DFT results

Q: What does DFT (PBE) give for Mn3SnC [Pm-3m]?
A: The density of states within about 0.2 eV of the Fermi level is 0.806 states/eV per atom, the spin polarisation near the Fermi level is -35.85 % and the largest spin moment on one atom is 1.120 μB.
Experiment gives it an ordered moment of 2.4 μB (cubic antiperovskite, powder, for Mn, neutron diffraction).

Q: What does DFT (PBE) give for SnNiTe2 [R-3m]?
A: The density of states within about 0.2 eV of the Fermi level is 0.646 states/eV per atom and the mean Fermi velocity is 7.273 10⁵ m/s.

Task: estimate the PBE+D3(BJ) result for WSnS3Te [P3m1].
Answer: density of states within about 0.2 eV of the Fermi level 0.538 states/eV per atom

Q: What does DFT (PBEsol) give for Ru2NiCu [R3m] (on the lattice of Co2NiCu)?
A: The density of states within about 0.2 eV of the Fermi level is 0.955 states/eV per atom and the mean Fermi velocity is 3.720 10⁵ m/s.

Q: What does DFT-LDA give for AgCu2Al [F-43m]?
A: The density of states within about 0.2 eV of the Fermi level is 0.258 states/eV per atom and the mean Fermi velocity is 12.57 10⁵ m/s.

Task: estimate the DFT-LDA result for ferrite (Fe).
Answer: density of states within about 0.2 eV of the Fermi level 0.981 states/eV per atom, mean Fermi velocity 4.270 10⁵ m/s, spin polarisation near the Fermi level 35.88 %, shear modulus (Hill average) 118.6 GPa, Young's modulus (Hill average) 307.3 GPa and elastic constant C11 358.8 GPa
Experimentally, it has a shear modulus of 82 GPa (polycrystal, electrolytic), a Young's modulus of 197 GPa (298 K) and a C11 of 243.1 GPa (bcc).

Task: estimate the DFT (PBE) result for FeCoPtNi5 [P4/mmm] (-2.4% uniaxial strain along [110]).
Answer: density of states within about 0.2 eV of the Fermi level 1.159 states/eV per atom, spin polarisation near the Fermi level -66.93 %, largest spin moment on one atom 2.868 μB, energy relative to the unstrained cell 6.246 meV/atom and uniaxial stress, positive in tension -7.166 GPa

Task: estimate the AM05 result for Ta4CN3 [Pm-3m].
Answer: density of states within about 0.2 eV of the Fermi level 0.426 states/eV per atom

Q: What does r2SCAN meta-GGA give for Li2Nb2O3Te3 [R3]?
A: The density of states within about 0.2 eV of the Fermi level is 0.482 states/eV per atom.

Q: What does DFT-LDA give for GaAl [P-3m1] (+3.6% biaxial strain in the (0001) plane)?
A: The density of states within about 0.2 eV of the Fermi level is 0.383 states/eV per atom.

Task: estimate the DFT (PBEsol) result for Pt3PdFe3 [R3].
Answer: density of states within about 0.2 eV of the Fermi level 0.858 states/eV per atom, spin polarisation near the Fermi level -55.96 % and largest spin moment on one atom 2.974 μB

Q: What does r2SCAN meta-GGA give for AuAg4 [Ccce] (on the lattice of AuSn4) (remark: doubtful: a control may not isolate what it is meant to, or may not be quite as described)?
A: The density of states within about 0.2 eV of the Fermi level is 0.321 states/eV per atom.